First-principles data

Calculations on CsSbTe2 [R3m] with PET-MAD-S 1.6 (machine-learned potential) (remark: without LO-TO splitting) yield a maximum zone-center phonon frequency (no LO-TO splitting) of 140 cm⁻¹.

Calculations on AgMg2BO4 [I-42m] with DFT-PBEsol yield a heat of formation of -2.1 eV atom⁻¹.

Calculations on intermetallic Rb2In2PbSn [P4mm] (+3.6% shear strain between [001] and [110]) with DFT-r2SCAN (remark: without LO-TO splitting) yield a maximum zone-center phonon frequency (no LO-TO splitting) of 137 cm⁻¹.

With DFT-r2SCAN, we obtain for MgHgSi2Sb4 [I-4] (remark: without LO-TO splitting) a maximum zone-center phonon frequency (no LO-TO splitting) of 336 cm⁻¹.

With MACE-MPA-0 (machine-learned potential), we obtain for intermetallic Mo3Cu [Pm-3n] a heat of formation of 0.1 eV atom⁻¹.

Calculations on Ba2MnH7 (barium manganese hydride) [Cm] with DFT-PBEsol yield an atomic volume of 13 Å^3/atom.

With DFT-HSE06, we obtain for GaAlN2 (gallium aluminum nitride) [Pmmn] (at 2 GPa) a calculated bandgap of 3.6 eV.

Calculations on SnSi3 (tin silicide) [Fmm2] with DFT-HSE06 yield a calculated lowest direct band-gap energy E_dir of 0.863 eV.

Calculations on In3Ga3Sb2P4 [Cm] (-0.8% biaxial strain in the (001) plane) with DFT-PBEsol (remark: without LO-TO splitting) yield a maximum zone-center phonon frequency (no LO-TO splitting) of 344 cm⁻¹.

With DFT-PBEsol, we obtain for BaAu2P4 (barium gold phosphide) [Fddd] (+1% biaxial strain in the (010) plane) an E_strained − E_unstrained of 0.715 meV/atom and a ⟨σ∥⟩ (tension positive) of 0.521 GPa.

With DFT-r2SCAN, we obtain for beta-ThCl4 a total (electronic + ionic) dielectric constant of 10.

Calculations on CsZnP (cesium zinc phosphide) [P6_3/mmc] with PET-OMat-S+D3(BJ) (machine-learned potential) yield a bulk modulus of 37 GPa.

Calculations on AgNi2Si (silver nickel silicide) [I4/mcm] with MACE-MPA-0 (machine-learned potential) yield a heat of formation of -0.1 eV atom⁻¹.

Calculations on BaZrO3 (barium zirconium oxide) [I4/mcm] (-3% biaxial strain in the (001) plane) with DFT-r2SCAN yield a calculated bandgap of 3.9 eV. As measured, unstrained BaZrO3 (cubic perovskite, Pm-3m) has a band gap of 4.74 eV (UV-visible transmittance).

Calculations on BaSr2HfSn2O9 [P3m1] with DFT-HSE06 (remark: doubtful) yield a harmonic average of the effective mass of holes over crystal directions of 1.125 m_e.

Calculations on LaInO3 (lanthanum indium oxide) [P6_3/mmc] with GAM yield a calculated lowest direct band-gap energy E_dir of 2.557 eV.

Calculations on PtSnS (platinum tin sulfide) [Pca2_1] with DFT-HSE06 yield a calculated bandgap of 1.0 eV.

With PET-OMat-S (machine-learned potential), we obtain for intermetallic Ca2Rh [I4/mcm] an atomic volume of 26 Å^3/atom.

Calculations on ScZrIr2 [Fm-3m] with DFT-PBEsol (remark: without LO-TO splitting) yield a maximum zone-center phonon frequency (no LO-TO splitting) of 258 cm⁻¹.

Calculations on wurtzite InP [P6_3mc] (-0.8% biaxial strain in the (11-20) plane) with CHGNet 0.3.0 (machine-learned potential) yield an atomic volume of 26 Å^3/atom. In experiments on unstrained InP (F-43m), the volume is 25.41 Å³/atom (diffraction).

With TASK, we obtain for AgGaSe2 [R-3m] (on the lattice of AgAlSe2) a calculated bandgap of 1.1 eV. When unstrained AgGaSe2 (chalcopyrite, I-42d) is measured, the band gap is 1.83 eV (300 K).

With HSE12s, we obtain for LaYSb2B2N2 [P4mm] a calculated bandgap of 0.0 eV.

Calculations on intermetallic Mo3Cr [Immm] (+2% biaxial strain in the (001) plane, other dimensions held) with DFT-PBEsol yield an electronic DOS in a window of about ±0.2 eV centered on the Fermi energy of 0.715 states/eV per atom, a Fermi-surface average of vF of 5.729 10⁵ m/s, an E_strained − E_unstrained of 21.42 meV/atom and a ⟨σ∥⟩ (tension positive) of 11.31 GPa.

Calculations on BaMnNiSb2 (barium manganese nickel antimonide) [F222] with DFT-PBEsol yield a magnetization M of 0.7 μ_B/atom.